tetragonal GaInZnCu₄Mn in P4mm, No. 99, 2/2 superlattice / DFT (PBEsol) / total magnetic moment per atom: 0.42 Bohr magnetons per atom
tetragonal ZnAuPtNi in P4/mmm, No. 123, 2/2 superlattice / AM05 / total magnetic moment per atom: 0.10 Bohr magnetons per atom
tetragonal Pt₂CrV in P4/mmm, No. 123, 1/1 superlattice / DFT (PBEsol) / total magnetic moment per atom: 0.15 Bohr magnetons per atom
orthorhombic Au₂V in Immm, No. 71 / vdW-DF-cx / total magnetic moment per atom: 0.57 Bohr magnetons per atom
tetragonal GaTiSc in P4/nmm, No. 129 / optPBE-vdW / total magnetic moment per atom: 0.12 Bohr magnetons per atom
tetragonal CoPt₂ in I4/mmm, No. 139 / DFT-LDA / total magnetic moment per atom: 0.84 Bohr magnetons per atom
CoPdNi2 in R-3m / DFT (r2SCAN) / total magnetic moment per atom: 0.89 Bohr magnetons per atom
cubic GaCoMnTi in F4̄3m, No. 216 / DFT (PBEsol) / total magnetic moment per atom: 0.23 Bohr magnetons per atom
tetragonal CoIrGe in P4/nmm, No. 129 / DFT-LDA / total magnetic moment per atom: 0.36 Bohr magnetons per atom
cubic Co₂Ta in Fd3̄m, No. 227 / DFT (PBEsol) / total magnetic moment per atom: 0.20 Bohr magnetons per atom
tetragonal GaInAl₂Mn₄ in P4/mmm, No. 123, 1/1 superlattice / DFT (PBEsol) / total magnetic moment per atom: 1.19 Bohr magnetons per atom
tetragonal Gd₂SbO₂ in I4/mmm, No. 139 / OFR2 / total magnetic moment per atom: 2.79 Bohr magnetons per atom
orthorhombic Fe₃Mo in Cmcm, No. 63 / TM / total magnetic moment per atom: 1.47 Bohr magnetons per atom
Fe2Pd3Au in Cmmm / DFT (r2SCAN) / total magnetic moment per atom: 1.25 Bohr magnetons per atom
trigonal gadolinium indate (GdInO₃) in P3m1, No. 156, 1/1 superlattice / DFT (r2SCAN) / total magnetic moment per atom: 1.40 Bohr magnetons per atom
hexagonal gadolinium oxide in P3̄m1, No. 164 / hybrid DFT (HSE06) / total magnetic moment per atom: 2.80 Bohr magnetons per atom
Co2Ag in I4/mmm / AM05 / total magnetic moment per atom: 1.06 Bohr magnetons per atom
trigonal MnCuNaTeSe in P3m1, No. 156, 2/2 superlattice / DFT (r2SCAN) / total magnetic moment per atom: 1.00 Bohr magnetons per atom
tetragonal Co₄Ir in I4/m, No. 87 / WC / total magnetic moment per atom: 0.95 Bohr magnetons per atom
cubic GaFe₂Ge in Fm3̄m, No. 225 / DFT (r2SCAN) / total magnetic moment per atom: 0.83 Bohr magnetons per atom
tetragonal Zn₂Ru₃Cr in P4/mmm, No. 123 / DFT (r2SCAN) / total magnetic moment per atom: 0.37 Bohr magnetons per atom
post-perovskite calcium iridate / vdW-DF-cx / total magnetic moment per atom: 0.10 Bohr magnetons per atom [experiment: saturation moment per atom 0.008 μB (polycrystal, 5 K, SQUID magnetometry)]
TiAg in Pmma / DFT-LDA (remark: doubtful: the result may owe much to the strain of another method's geometry) / total magnetic moment per atom: 0.36 Bohr magnetons per atom
xenotime-type gadolinium arsenate / PBEsol+U / total magnetic moment per atom: 1.17 Bohr magnetons per atom